Calculated properties

- rutile-type ZrO2 (P42/mnm): DFT-HSE06 calculated band gap E<sub>g</sub> 5.22 eV [lab value: ZrO2 (P21/c): band gap 5.5 eV]